Computed values

La$_2$AsN in P4/mmm, #123 was studied in r²SCAN, where its average volume per atom equals 25 A^3/atom.

Within PET-OMAD-S (machine-learned potential), epsilon-Ag$_3$Sn is found to have an average volume per atom of 18 A^3/atom. Measurements on Ag3Sn (Pmmn) find a volume of 18.49 Å³/atom (diffraction).